According to HSE06, a monoclinic HgGeSe(010) slab in P21/m (4.0 Å film) has a valence band maximum below the vacuum level of 5.13 eV.
At the PBEsol level, the (110) surface of CaInClBr2 in Cmcm (12.2 Å film) shows a valence band maximum below the vacuum level of 5.76 eV.
At the r2SCAN level, a tetragonal GdOCl(100) slab in P4/nmm (3.9 Å film) shows a valence band maximum below the vacuum level of 7.21 eV.
According to HSE06, a tetragonal YCuOSe(100) slab in P4/nmm (3.8 Å film) has a valence band maximum below the vacuum level of 4.72 eV.
According to HISS+SOC, the (100) surface of Sr4PbSe5 in I4/m (4.9 Å film) has a valence band maximum below the vacuum level of 4.55 eV.
At the HSE03 level, an orthorhombic cadmium zinc sulfide Cd2ZnS3(100) slab in Pmn21 (8.0 Å film) shows a valence band maximum below the vacuum level of 6.54 eV.
According to HSE06, a monoclinic lead cadmium selenide Pb5CdSe6(010) slab in C2/m (19.1 Å film) has a valence band maximum below the vacuum level of 4.88 eV.
At the HLE17 level, the (100) surface of Ag2B2SSe3 in C2 (13.5 Å film) shows a valence band maximum below the vacuum level of 6.93 eV.
At the r2SCAN level, an orthorhombic AgInS2(100) slab (3.5 Å film) shows a valence band maximum below the vacuum level of 5.86 eV.
According to mTASK, a rhombohedral magnesium copper selenide MgCu2Se2(11-20) slab in R-3m (15.7 Å film) has a valence band maximum below the vacuum level of 4.70 eV.
According to LDA, the (110) surface of Hg2SeTe in I-42d (9.0 Å film) has a valence band maximum below the vacuum level of 5.33 eV.
According to LDA, the (101) surface of Rb2TeBr6 in I4/m (18.6 Å film) has a valence band maximum below the vacuum level of 6.34 eV.
According to r2SCAN, a tetragonal CuHg2BS4(100) slab in I-4 (5.4 Å film) has a valence band maximum below the vacuum level of 5.65 eV.
According to LDA, the (100) surface of YSc2N3 in P21/m (16.9 Å film) has a valence band maximum below the vacuum level of 3.38 eV.
According to PBEsol, a slab cut parallel to the (11-20) plane of ordered Ga0.75Al0.25P0.25Sb0.75 (about 8 Å thick (on the ordered crystal's own axes), with Bi for the outermost Sb) has a valence band maximum below the vacuum level of 4.54 eV.
According to PBEsol, the (010) surface of PbCdOCl2 in P21/c (6.0 Å film) has a valence band maximum below the vacuum level of 6.94 eV.
According to HSE06, a monoclinic potassium iron silver fluoride KFeAgF6(100) slab in C2 (8.8 Å film) has a valence band maximum below the vacuum level of 8.81 eV.
According to PBEsol, a slab cut parallel to the (110) plane of Pb3S2I2 (about 12 Å thick (on the ordered crystal's own axes)) has a valence band maximum below the vacuum level of 5.36 eV.
At the N12-SX level, a monoclinic Cu2CdSiSSe3(010) slab in Cm (4.0 Å film) shows a valence band maximum below the vacuum level of 5.97 eV.
At the r2SCAN level, an orthorhombic calcium tin oxide CaSnO3(110) slab in Cmcm (9.0 Å film) shows a valence band maximum below the vacuum level of 5.92 eV. In the lab, CaSnO3 (Pnma) shows an ionisation energy of 8.207 eV (film, 17 nm, in situ UPS).
According to r2SCAN, the (100) surface of Ga2Al3As3Sb2 in Imm2 (4.1 Å film) has a valence band maximum below the vacuum level of 5.12 eV.
At the TASK level, a sheet of InGa5Se2S4 in Cm (1 layer) (remark: doubtful) shows a valence band maximum below the vacuum level of 6.45 eV.
At the PBEsol level, a tetragonal Fr2TaOCl5(100) slab in I4mm (7.1 Å film) shows a valence band maximum below the vacuum level of 6.69 eV.
According to v2-sregTM, a slab cut parallel to the (100) plane of strontium indium aluminum telluride SrInAlTe4 (about 12 Å thick (on the ordered crystal's own axes), with Se for the outermost Te) has a valence band maximum below the vacuum level of 5.63 eV.
According to r2SCAN, a monoclinic copper bismuth oxide CuBiO3(001) slab in P21/c (16.7 Å film) has a valence band maximum below the vacuum level of 5.59 eV.
At the HISS level, a rhombohedral ordered In0.5Ga0.5O(11-20) slab in R-3m (4.5 Å film) shows a valence band maximum below the vacuum level of 4.48 eV.
At the rVV10 level, a freestanding sheet of trigonal GeGaSbSe in P3m1 (2 layers) (remark: doubtful) shows a valence band maximum below the vacuum level of 5.32 eV.
At the r2SCAN level, a monoclinic ordered Zr0.5Ti0.5O2(001) slab in P21 (15.3 Å film) shows a valence band maximum below the vacuum level of 4.07 eV.
At the HSE06 level, an orthorhombic YAlO3(001) slab (5.2 Å film) shows a valence band maximum below the vacuum level of 6.58 eV.
According to PBEsol, a tetragonal Al2BAs3(100) slab in I-4m2 (7.5 Å film) has a valence band maximum below the vacuum level of 4.80 eV.